Simulation summary

According to DFT (LDA), TiS$_2$ (P6$_3$mc) has a V/N of 18 Å³ per atom. Measurements on TiS2 (C2/m) find a volume of 39.12 Å³/atom (diffraction).